Simulation summary

trigonal MoVTeSSe2 in P3m1 ((1,1) superlattice) was studied in LDA (VWN), where its total magnetic moment per atom equals 0.10 μ_B/atom.
orthorhombic MnFeW2Si4 in Pmc21 ((2,2) superlattice) was studied in DFT (PBEsol), where its average bond length from Fe to its 7 closest atoms equals 2.482 Å.
A two-dimensional structure of CdInAlS4 (bilayer, 0° twist, S over deeper-lying S) was studied in DFT (LDA) (remark: doubtful), where its valence band maximum below the vacuum level equals 5.04 eV.
tetragonal ordered Sc0.5Al0.25Ga0.25N in P4/mmm ((1,1) superlattice) was studied in mBJ, where its electron effective mass m* equals 0.35 m_e.
orthorhombic ordered TiW0.5Mo0.5Si2 in Pmm2 was studied in DFT (PBEsol), where its unit-cell parameter a equals 3.044 Å, its b lattice parameter equals 8.010 Å, its unit-cell parameter c equals 4.700 Å, its crystal density equals 7.068 g/cm³, its average nearest-neighbor distance equals 2.599 Å and its average bond length from Ti to its 12 closest atoms equals 2.747 Å.
A sheet of GaS (two layers, parallel, S over Ga) was studied in revPBE+D3(BJ), where its calculated band gap equals 2.13 eV.
A two-dimensional structure of Cr2Se2Te was studied in hybrid DFT (HSE06), where its total magnetic moment per atom equals 1.20 μ_B/atom.
A two-dimensional structure of TiSe2 (double layer, interlayer rotation 180°, Se–Se eclipsed across the interface) was studied in PBE+D3(BJ), where its conduction band minimum below the vacuum level equals 5.62 eV.
Within LAK, rhombohedral CsLuS2 in R-3m is found to have a reciprocal of the direction-averaged inverse hole effective mass of 0.598 m_e.
Within DFT (PBEsol), orthorhombic Cs2AgAuO2 in Amm2 ((2,2) superlattice) is found to have an E_form of -0.82 eV atom⁻¹.
monoclinic NbMoNi6 in P21/m ((2,2) superlattice) was studied in SCAN, where its average volume per atom equals 11.7 A^3/atom.
trigonal Sc2O3 in P-3m1 was studied in DFT (PBEsol), where its unit-cell parameter a equals 3.362 Å, its unit-cell parameter c equals 5.550 Å, its crystal density equals 4.215 g/cm³, its average nearest-neighbor distance equals 2.097 Å and its average bond length from Sc to its 7 closest atoms equals 2.205 Å. Experimentally, Sc2O3 (Ia-3) has a density of 3.86 g/cm³ (calculated theoretical (pore-free) density).
Within DFT (PBE), orthorhombic ordered GaSb0.5As0.5 in Pmm2 ((3,3) superlattice) is found to have an average bond length from As to its 4 closest atoms of 2.534 Å.
Within DFT (PBE), rutile HfO2 in P42/mnm is found to have an average volume per atom of 12.5 A^3/atom. In experiments on HfO2 (P21/c), the volume is 11.53 Å³/atom (diffraction).
Within DFT (LDA), a sheet of Sc2SeTe2 (two layers, parallel, Te over Te) (remark: doubtful) is found to have a valence band maximum below the vacuum level of 5.63 eV.
tetragonal La2MnCoGe2 in P-4m2 was studied in SevenNet-l3i5 (machine-learned potential), where its average volume per atom equals 21.2 A^3/atom.
A two-dimensional structure of Bi2S3 was studied in revPBE+D3(BJ), where its valence band maximum below the vacuum level equals 6.31 eV.
A two-dimensional structure of InSe (double layer, interlayer rotation 180°, Se–Se eclipsed across the interface) was studied in PBE+D3, where its conduction band minimum below the vacuum level equals 4.55 eV.
Within LAK, hcp Mg in P63/mmc is found to have a calculated band gap of 0.00 eV. As measured, Mg (P63/mmc) has a band gap of 0 eV (a metal, no gap).
Within DFT (LDA), HfTiN2 in C2/m is found to have a density of electronic states g(E) within roughly 0.4 eV on either side of the Fermi level of 0.397 states/eV per atom.
A two-dimensional structure of Sb2Te3 (double layer, interlayer rotation 180°, Te–Te eclipsed across the interface) was studied in MACE-MPA-0+D3(BJ) (machine-learned potential), where its interlayer binding energy of the bilayer equals 0.277 J/m^2.
Within optB88-vdW, a two-dimensional structure of WS2 (double layer, interlayer rotation 180°, S–S eclipsed across the interface) is found to have a conduction band minimum below the vacuum level of 4.13 eV.
Within DFT (LDA), a two-dimensional structure of Ge2SbBiSe5 (2L, θ = 180°, Se atop Sb) is found to have a calculated direct gap E_g,dir of 0.305 eV.
trigonal TiNbC in P3m1 was studied in PET-OMat-S (machine-learned potential), where its average volume per atom equals 13.8 A^3/atom.
rhombohedral Hf3Zr3AlSn in R3 ((1,1) superlattice) was studied in rev-vdW-DF2, where its density of electronic states g(E) within roughly 0.4 eV on either side of the Fermi level equals 1.152 states/eV per atom.
Within revPBE, trigonal TiTaNbC3 in P3m1 is found to have a density of electronic states g(E) within roughly 0.4 eV on either side of the Fermi level of 0.314 states/eV per atom.
orthorhombic ordered LaPtSi0.5Ge0.5 in Pmm2 ((2,2) superlattice) was studied in DFT (PBE), where its calculated band gap equals 0.00 eV.
Within HSE06@PBE, CsO in Immm is found to have a calculated band gap of 3.41 eV.
tetragonal ordered HfSi0.5Ge0.5O4 in I-4 was studied in DFT (PBEsol) (remark: doubtful), where its reciprocal of the direction-averaged inverse hole effective mass equals 1.410 m_e.
A two-dimensional structure of TaS2 (bilayer, parallel stacking, S over S) was studied in LDA (VWN), where its density of electronic states g(E) within roughly 0.2 eV on either side of the Fermi level equals 0.756 states/eV per atom.
Within DFT (r2SCAN), tetragonal ordered Al0.5Ga0.5N in P-4m2 ((4,4) superlattice) is found to have an average volume per atom of 10.9 A^3/atom.
Within DFT (PBE), LaScLu2O6 in P3m1 (1 + 1 superlattice) is found to have a crystal density of 7.867 g/cm³, an average nearest-neighbor distance of 2.252 Å, a unit-cell parameter a of 3.636 Å, a unit-cell parameter c of 11.61 Å, an average bond length from La to its 7 closest atoms of 2.470 Å and an average bond length from Sc to its 7 closest atoms of 2.292 Å.